SCAN predicts that Na2Ti3O7 (space group P21/m) has a mean atomic volume of 12.0 Å³ per atom. Experiment gives Na2Ti3O7 (P21/m) a volume of 12.16 Å³/atom (diffraction).
PBE0 gives Fe3Al2Si4 (space group Cmcm) a magnetic moment of 0.01 μB/atom.
r²SCAN+rVV10 gives CdCl2-type NiCl2 (space group R-3m) a formation energy per atom of -1.13 eV/atom. In the lab, it shows a formation enthalpy of -305.33 kJ/mol (298.15 K).
BLYP predicts that 1T-ZrS2 (space group P-3m1) (remark: it relaxed far from the starting structure; without LO-TO splitting) has a top zone-centre optical mode of 313 1/cm. Experimentally, it has a highest zone-centre phonon of 332.7 cm⁻¹ (1T trigonal (phase I), powder, Raman scattering).